First-principles data

According to HSE06, alpha-Cu₄BaS₃ has a calculated minimum direct band gap of 1.68 eV and a calculated band gap with SOC of 1.67 eV.
At the GW (G₀W₀@HSE06) level, Ge5Te4Se in I4/mmm shows a calculated minimum direct band gap of 0.38 eV, a quasiparticle residue at the top of the valence band of 0.78 and a quasi-particle pole strength at the conduction band bottom of 0.78.
According to HSE06, orthorhombic Sr₅Ge₂P₆ in Pbam has a calculated minimum direct band gap of 0.67 eV and a calculated band gap with SOC of 0.65 eV.
At the HSE06 level, triclinic MnLi₃F₅ in P1̄ shows a calculated minimum direct band gap of 5.80 eV.
At the HSE06 level, orthorhombic EuRb₂Br₄ in Pbam shows a calculated minimum direct band gap of 3.12 eV.
According to r2SCAN, K4P2S6·4H2O in P21/c has a calculated minimum direct band gap of 3.34 eV.
According to HSE06, monoclinic LuO₂H₂Cl in P2₁/m has a calculated minimum direct band gap of 6.38 eV and a calculated band gap with SOC of 6.36 eV.
According to HSE06, orthorhombic AcBa₂TlO₅ in Cmc2₁ has a calculated minimum direct band gap of 2.64 eV, a calculated band gap with SOC of 2.13 eV and a calculated lowest direct bandgap including spin-orbit interaction of 2.59 eV.
At the HSE06 level, K2PaNpO6 in Fm-3m shows a calculated minimum direct band gap of 2.79 eV.
According to HSE06, rhombohedral CuGePS in R3m has a calculated minimum direct band gap of 0.70 eV, a calculated band gap with SOC of 0.63 eV and a calculated lowest direct bandgap including spin-orbit interaction of 0.69 eV.
According to HSE06, trigonal Ta₂MgO₆ in P321 has a calculated minimum direct band gap of 5.17 eV, a calculated band gap with SOC of 5.12 eV and a calculated lowest direct bandgap including spin-orbit interaction of 5.16 eV. In experiments on Ta2MgO6 (P42/mnm), the optical gap is 4.28 eV (at an unstated temperature, from the absorption edge in transmission, on a single crystal) and the band gap is 4.28 eV (absorption edge in optical transmission).
At the HSE06 level, rhombohedral BiLaRa₂O₆ in R3̄ shows a calculated minimum direct band gap of 3.76 eV, a calculated band gap with SOC of 3.53 eV and a calculated lowest direct bandgap including spin-orbit interaction of 3.80 eV.
At the HSE06 level, monoclinic PuBa₂Cs₃O₆ in C2/m shows a calculated minimum direct band gap of 3.11 eV.
According to r²SCAN+U, triclinic UAg₂NaCl₈ in P1̄ has a calculated minimum direct band gap of 0.85 eV and a calculated band gap with SOC of 0.71 eV.
At the HSE06 level, RbK3Ag2Sb2 in Pm shows a calculated minimum direct band gap of 1.88 eV, a calculated band gap with SOC of 1.66 eV and a calculated lowest direct bandgap including spin-orbit interaction of 1.85 eV.
At the HSE06 level, triclinic C₁₄H₁₈Cl₂N₂O₂ in P1̄ shows a calculated minimum direct band gap of 3.84 eV and a calculated band gap with SOC of 3.81 eV.
At the HSE06 level, tetragonal MnY₂O₂Se₂ in P4̄m2 shows a calculated minimum direct band gap of 3.28 eV.
At the HSE06 level, orthorhombic Mn₂CaAsN in Cmcm shows a calculated minimum direct band gap of 1.58 eV.
At the HSE06 level, monoclinic YPSe₄ in P2₁/c shows a calculated minimum direct band gap of 2.08 eV and a calculated band gap with SOC of 2.07 eV.
According to HSE06, KMnGa2(PO4)3·2H2O in C2/c has a calculated minimum direct band gap of 4.82 eV.
According to HSE06, monoclinic CuAsO₄ in C2/m has a calculated minimum direct band gap of 2.49 eV and a calculated band gap with SOC of 2.24 eV.
At the GW (G₀W₀@r²SCAN) level, WO2F2 in Cmcm shows a calculated minimum direct band gap of 6.30 eV, a quasiparticle residue at the top of the valence band of 0.76, a quasi-particle pole strength at the conduction band bottom of 0.81, a calculated band gap with SOC of 4.83 eV and a calculated lowest direct bandgap including spin-orbit interaction of 6.06 eV.
According to HSE06, monoclinic NaK₃Rb₂Br₆ in C2/m has a calculated minimum direct band gap of 5.48 eV, a calculated band gap with SOC of 5.32 eV and a calculated lowest direct bandgap including spin-orbit interaction of 5.32 eV.
According to HSE06, triclinic Ba₂As₆O₁₁ in P1̄ has a calculated minimum direct band gap of 4.58 eV and a calculated band gap with SOC of 4.47 eV.
At the HSE06 level, rhombohedral BiSbTeSe₂ in R3m shows a calculated minimum direct band gap of 0.73 eV, a calculated band gap with SOC of 0.08 eV and a calculated lowest direct bandgap including spin-orbit interaction of 0.08 eV. As measured, BiSbTeSe2 (alloy, R-3m) has a band gap of 0.16 eV (300 K, onset of infrared transmittance). As measured, BiSbTeSe2 (tetradymite solid solution, R-3m) has a band gap of 0.3 eV (77 K, scanning tunneling spectroscopy).
At the HSE06 level, monoclinic In₂LiS₃I in Cm shows a calculated minimum direct band gap of 2.28 eV, a calculated band gap with SOC of 2.17 eV and a calculated lowest direct bandgap including spin-orbit interaction of 2.17 eV.
At the GW (G₀W₀@r²SCAN) level, Ca3N2 in Ia-3 shows a calculated minimum direct band gap of 2.24 eV, a quasiparticle residue at the top of the valence band of 0.72 and a quasi-particle pole strength at the conduction band bottom of 0.79. Measurements on it find a band gap of 1.55 eV (α, anti-bixbyite).
According to HSE06, triclinic Mn₂P₃O₁₀ in P1̄ has a calculated minimum direct band gap of 2.56 eV.
At the r²SCAN+rVV10 level, monoclinic InTlNaCl₃ in P2₁/m shows a calculated minimum direct band gap of 1.02 eV and a calculated band gap with SOC of 0.91 eV.
At the HSE06 level, rhombohedral Dy₂SiAt₂ in R3̄m (remark: 4f levels left out) shows a calculated minimum direct band gap of 0.83 eV.
At the r²SCAN+rVV10 level, tetragonal CoAt₂ in I4̄2d shows a calculated minimum direct band gap of 1.47 eV and a calculated band gap with SOC of 0.95 eV.
According to HSE06, orthorhombic HfCa₂O₄ in Pbam has a calculated minimum direct band gap of 5.46 eV, a calculated band gap with SOC of 5.46 eV and a calculated lowest direct bandgap including spin-orbit interaction of 5.46 eV.